Calculated properties

r²SCAN+rVV10 run on NaGdGeO4 (Pnma) (remark: the magnetic order is undecided) finished: maximum local magnetic moment = 6.84 μ_B, spontaneous magnetization = 0.00 T, energetic preference for ferromagnetism over the lowest-lying alternative ordering = 0.0 meV per magnetic atom [experiment: saturation moment per atom 1.01 μB (polycrystal, in a saturating field, 0.4 K, saturation magnetisation in fields up to 7 T)]